Simulation summary

| Crystal | Space group | System | Theory | Remark | Result | lab value |
|---|---|---|---|---|---|---|
| orthorhombic N3 Nb2 Ta1 | Cmcm, No. 63 | Cmcm-type order, 56% pairs of dissimilar atoms | GGA-PBE | - | ΔEf -1.12 eV atom⁻¹ | - |
| cubic Co1 Fe1 Ni2 | F-43m, No. 216 | - | revPBE | - | theoretical bandgap 0.00 eV | - |
| orthorhombic N3 Sc2 Y1 | Immm, No. 71 | - | GGA-PBEsol | without LO-TO splitting | highest optical phonon frequency at Γ 547 cm-1 | - |
| trigonal C2 Si1 Ti1 | P3m1, No. 156 | +3% (0001) biaxial strain | PBEsol0 | - | theoretical bandgap 2.15 eV | - |
| orthorhombic Co1 Ni2 Pt1 | Pmmm, No. 47 | - | SevenNet-l3i5 (machine-learned potential) | - | G_VRH 79.02 GPa; E_Hill 212.6 GPa; Poisson's ratio from the Hill-averaged bulk and shear moduli 0.345; polycrystalline longitudinal elastic wave velocity vl 5.143 km s⁻¹; aggregate shear-wave velocity VS 2.501 km s⁻¹; θD^el 363.4 K | - |
| Cd6S3Se2Te | Cm | - | HSE06@PBE | - | theoretical bandgap 1.29 eV | - |
| CdZn2Se3 | P63mc | - | LDA+U | doubtful: it includes the strain energy of another functional's geometry | relative energy taking the P3m1 atomic ordering with 33% unlike-species pairs as zero -0.007 meV atom⁻¹ | - |
| trigonal Be1 Cd1 Se1 Te1 | P3m1, No. 156 | - | MACE-MPA-0+D3(BJ) (machine-learned potential) | - | average volume per atom 24.9 Å³ per atom | - |
| Mg2Co3Ni3C2 | P-4m2 | -3% biaxial strain in the (001) plane | DFT-LDA | - | average volume per atom 9.8 Å³ per atom | - |
| monoclinic Al2 Ga2 Ge1 O8 | C2/m, No. 12 | -1.2% uniaxial deformation along [001] | GGA-PBE | - | mh* (harmonic average over directions) 3.735 m₀; strain energy 1.164 meV atom⁻¹; uniaxial stress (tension positive) -2.667 GPa | - |
| orthorhombic Co2 Ni2 Pd1 Pt3 | Pmm2, No. 25 | -1% (100) biaxial strain | optB88-vdW | - | theoretical bandgap 0.00 eV | - |
| tetragonal Al1 Co2 Nb1 | P4/mmm, No. 123 | at the lattice parameters of MoCo2Al | GGA-PBE | - | average DOS within approximately ±0.2 eV of the Fermi level 0.665 states/eV per atom; average band velocity magnitude at EF 4.240 10⁵ m/s; orientationally averaged unscreened plasma frequency 5.526 eV; Drude ħω_p (ab-plane component) 5.570 eV; Drude plasma energy ħω_p along the c axis 5.437 eV; mean ρ0 × λ over crystal directions 7.803 10⁻¹⁶ Ω m² | - |
| hexagonal P8 Si3 Sn3 | P-6, No. 174 | under an applied pressure of 1 GPa | GGA-PBEsol | - | volumetric strain -1.766 % | - |
| monoclinic Al1 Ga5 N6 | Cm, No. 8 | - | GGA-PBE | - | a-axis length 16.64 angstrom; b-axis lattice constant 3.203 angstrom; c 5.210 angstrom; density 5.497 g/cm^3; mean nearest-neighbour (NN) spacing 1.945 angstrom; ∠(a, c) of the conventional cell 90.03 deg | - |
| GeSi7C8 | P3m1 | -1% uniaxial strain along [0001] | r2SCAN+rVV10 | - | CBM effective mass 0.35 m₀ | - |
| monoclinic B4 N6 Sc1 Y1 | Cm, No. 8 | - | r²SCAN | - | average B-site bond length (4 nearest neighbors) 1.601 angstrom | - |
| InGa2N3 | Cm | +2% biaxial strain in the (100) plane, other dimensions held | GGA-PBE | doubtful: the gap is so narrow that the bands may be inverted | CBM effective mass 0.05 m₀ | - |
| Ti2TaNbCo8 | R3m | - | GGA-PBEsol | - | average volume per atom 11.9 Å³ per atom | - |
| orthorhombic Be3 Mg1 O4 | Amm2, No. 38 | - | MACE-MPA-0 (machine-learned potential) | without LO-TO splitting | highest optical phonon frequency at Γ 898 cm-1 | - |
| Mo1 Se1 Ta1 Te3 | - | atomically thin sheet, uniaxial ΔL/L0 = +1% along the in-plane direction orthogonal to a shortest lattice vector | r²SCAN | doubtful | WF 5.07 eV | - |
| cubic zirconium monogermanide (ZrGe) | Fm-3m, No. 225 | - | PET-OMat-S (machine-learned potential) | - | bulk modulus K 106 GPa | - |
| monoclinic C2 Ge2 Si3 Ta1 | Cm, No. 8 | - | GFN1-xTB (tight binding) | doubtful: it relaxed to a cell whose proportions differ from the given one's by over 8% | average volume per atom 14.8 Å³ per atom | - |
| rhombohedral Cd1 Hg1 Se2 | R3m, No. 160 | - | Stillinger-Weber (force field) | - | G_VRH 24.60 GPa; E_Hill 63.84 GPa; energy per atom referenced to the Pmn21 structure 0.060 meV atom⁻¹; Poisson's ratio from the Hill-averaged bulk and shear moduli 0.298; polycrystalline longitudinal elastic wave velocity vl 3.491 km s⁻¹; aggregate shear-wave velocity VS 1.874 km s⁻¹ | - |
| cubic elemental silver (Ag) | Im-3m, No. 229 | - | GGA-PBEsol | - | average band velocity magnitude at EF 13.77 10⁵ m/s | - |
| trigonal Hf1 Mo1 N2 | P-3m1, No. 164 | +2% (11-20) biaxial strain | PET-MAD-S 1.6 (machine-learned potential) | - | average volume per atom 11.3 Å³ per atom | - |
| tetragonal cupric sulfide (CuS) | P42/mmc, No. 131 | -1.5% uniaxial deformation along [110] | r2SCAN+D4 | - | average volume per atom 17.6 Å³ per atom | unstrained CuS (P63/mmc): volume = 17.04 Å³/atom (diffraction) |
| monoclinic As1 S1 Se2 Tl3 | Cm, No. 8 | -0.8% uniaxial deformation along [001] | GGA-PBE | - | longest center-to-vertex distance in the Tl coordination polyhedron 3.516 angstrom; average lateral strain 0.284 % | - |
| beta-Si3N4 | P63/m | -3% uniaxial strain along [1-100] | GGA-PBE | - | average volume per atom 10.5 Å³ per atom | unstrained Si3N4 (P63/m): volume = 10.39 Å³/atom (150 K, diffraction) |
| monoclinic Cd4 Se1 Te3 | Cc, No. 9 | - | HSE | - | theoretical bandgap 1.43 eV | - |
| trigonal As1 In2 Sb1 | P3m1, No. 156 | - | GGA-PBE | - | a-axis length 4.525 angstrom; c 7.450 angstrom; density 5.358 g/cm^3; mean nearest-neighbour (NN) spacing 2.734 angstrom; smallest first-neighbour distance of indium 2.689 angstrom; longest center-to-vertex distance in the In coordination polyhedron 2.878 angstrom | - |
| Mg | Fm-3m | - | GGA-PBE | - | Poisson's ratio from the Hill-averaged bulk and shear moduli 0.316; polycrystalline longitudinal elastic wave velocity vl 5.639 km s⁻¹; aggregate shear-wave velocity VS 2.924 km s⁻¹; θD^el 342.6 K | Mg (P63/mmc): Poisson's ratio = 0.291, longitudinal speed of sound = 5.823 km/s (293 K), transverse speed of sound = 3.1 km/s (293 K); Mg (hcp, P63/mmc): Debye temperature = 405 K (calorimetric, low-temperature limit (0 K)) |
| rhombohedral Hf1 O3 Sn1 | R-3, No. 148 | -1.5% (0001) biaxial strain | r2SCAN+rVV10 | - | a-axis length 5.284 angstrom; c 20.56 angstrom; density 6.916 g/cm^3; mean nearest-neighbour (NN) spacing 2.075 angstrom; smallest first-neighbour distance of tin 2.141 angstrom; longest center-to-vertex distance in the Sn coordination polyhedron 2.141 angstrom | - |